{"compound": "Hf₂N₂Te", "space_group": "P2₁/m, #11", "method": "G0W0 with spin-orbit coupling", "computed energy band gap [eV]": 1.9}
{"compound": "BiIn", "space_group": "P4/nmm, #129", "method": "rev-vdW-DF2", "computed energy band gap [eV]": 0.0}
{"compound": "TcMo₂Ge₃Si₃", "space_group": "P2₁2₁2₁, #19", "method": "r2SCAN", "computed energy band gap [eV]": 0.0}
{"compound": "As₂OS₂", "space_group": "P2₁/c, #14", "method": "HSE06+D3", "computed energy band gap [eV]": 3.2}
{"compound": "ordered In₀.₈Ga₀.₂As", "space_group": "I4̄, #82", "method": "HSEsol", "computed energy band gap [eV]": 0.6, "observed": "In0.8Ga0.2As (alloy, zinc blende, F-43m): band gap = 0.51 eV (film, 300 K, photoluminescence)"}
{"compound": "chalcopyrite ZnSiAs₂", "space_group": "I4̄2d, #122", "method": "HSEsol", "computed energy band gap [eV]": 1.7, "observed": "band gap = 1.7 eV"}
{"compound": "Ga₁₀Se₁₃", "space_group": "R3, #146", "method": "HSE06", "computed energy band gap [eV]": 2.5}
{"compound": "K2Ba5F12", "space_group": "R-3m", "method": "r2SCAN+rVV10", "computed energy band gap [eV]": 5.9}
{"compound": "ordered Sn₀.₁Ge₀.₉", "space_group": "I4̄, #82", "method": "HSE06", "computed energy band gap [eV]": 0.5, "observed": "Sn0.1Ge0.9 (alloy, Fd-3m): smallest direct gap = 0.53 eV (film, 59 nm, 82 K, photovoltage spectroscopy)"}
{"compound": "Sr₁₆PoTe₁₅O₆₄", "space_group": "P2, #3", "method": "HSE06", "computed energy band gap [eV]": 3.3}
{"compound": "InBiO₄", "space_group": "P4̄2₁m, #113", "method": "HSE06", "computed energy band gap [eV]": 0.8}
{"compound": "Lu₂S₃", "space_group": "Pnma, #62", "method": "r2SCAN+rVV10", "computed energy band gap [eV]": 0.9, "observed": "Lu2S3 (R-3c): band gap = 3.44 eV (295 K, optical absorption edge)"}